According to r²SCAN, SnWO4 (Pmmn) has an optical dielectric constant calculated with r2SCAN of 3.65.
At the r²SCAN level, RbICl2 (R-3m) shows an optical dielectric constant calculated with r2SCAN of 3.32.
At the r²SCAN level, Cs2LiAlP2 (Ibam) shows an optical dielectric constant calculated with r2SCAN of 5.95.
According to r²SCAN, Zn2P2Se6 (P-31c) has an optical dielectric constant calculated with r2SCAN of 7.72.
At the r²SCAN level, Li4MoO5 (P-1) shows an optical dielectric constant calculated with r2SCAN of 3.88.
At the r²SCAN level, Si3P2 (Imma) shows an optical dielectric constant calculated with r2SCAN of 8.29.
According to r²SCAN, Cu4TiS4 (I-42m) has an optical dielectric constant calculated with r2SCAN of 9.14.
At the r²SCAN level, AgNbO3 (Pmc21) shows an optical dielectric constant calculated with r2SCAN of 6.03.
According to r²SCAN, Sr3Nb6Si4O26 (P31m) has an optical dielectric constant calculated with r2SCAN of 3.98.
At the r²SCAN level, CsNaO (P21/c) shows an optical dielectric constant calculated with r2SCAN of 3.50.
At the r²SCAN level, 9R-BaGeO3 (R-3m) shows an optical dielectric constant calculated with r2SCAN of 3.96.
At the r²SCAN level, Li6GeBr8 (Fm-3m) shows an optical dielectric constant calculated with r2SCAN of 3.74.
According to r²SCAN, Sr3SbI3 (Pm-3m) has an optical dielectric constant calculated with r2SCAN of 4.90.
At the r²SCAN level, CsInSBr2 (Cmce) shows an optical dielectric constant calculated with r2SCAN of 3.46.
According to r²SCAN, Ag2HgBr4 (I-4) has an optical dielectric constant calculated with r2SCAN of 4.19.
According to r²SCAN, Ca3Sn2Se5 (R-3m) has an optical dielectric constant calculated with r2SCAN of 9.11.
At the r²SCAN level, K2ZnSnSe4 (I-42m) shows an optical dielectric constant calculated with r2SCAN of 5.27.
According to r²SCAN, c-Na3PSe4 has an optical dielectric constant calculated with r2SCAN of 4.82.
According to r²SCAN, Cs2PdP2 (Cmcm) has an optical dielectric constant calculated with r2SCAN of 6.67.
At the r²SCAN level, YbClF (P4/nmm) shows an optical dielectric constant calculated with r2SCAN of 3.84.
According to r²SCAN, RbCaF3 (Pnma) has an optical dielectric constant calculated with r2SCAN of 2.09.
According to r²SCAN, CsTaB2O6 (Pmn21) has an optical dielectric constant calculated with r2SCAN of 3.21.
At the r²SCAN level, KBaTaO4 (I4mm) shows an optical dielectric constant calculated with r2SCAN of 3.97.
At the r²SCAN level, Li5PSe4Cl2 (Amm2) shows an optical dielectric constant calculated with r2SCAN of 4.23.
According to r²SCAN, layered Cs3Sb2I9 has an optical dielectric constant calculated with r2SCAN of 5.44.
According to r²SCAN, TlVTeO5 (Cc) has an optical dielectric constant calculated with r2SCAN of 5.14.
At the r²SCAN level, SrCd2P2 (P-3m1) shows an optical dielectric constant calculated with r2SCAN of 9.64.
According to r²SCAN, rock salt KF has an optical dielectric constant calculated with r2SCAN of 1.95. As measured, KF (Fm-3m) has an electronic permittivity of 1.85.
According to r²SCAN, KCu3Se2 (C2/m) has an optical dielectric constant calculated with r2SCAN of 8.41.
At the r²SCAN level, YHfF7 (P21) shows an optical dielectric constant calculated with r2SCAN of 2.19.
At the r²SCAN level, TlInBr2 (Pmma) shows an optical dielectric constant calculated with r2SCAN of 6.16.
According to r²SCAN, K3BP2 (Immm) has an optical dielectric constant calculated with r2SCAN of 4.02.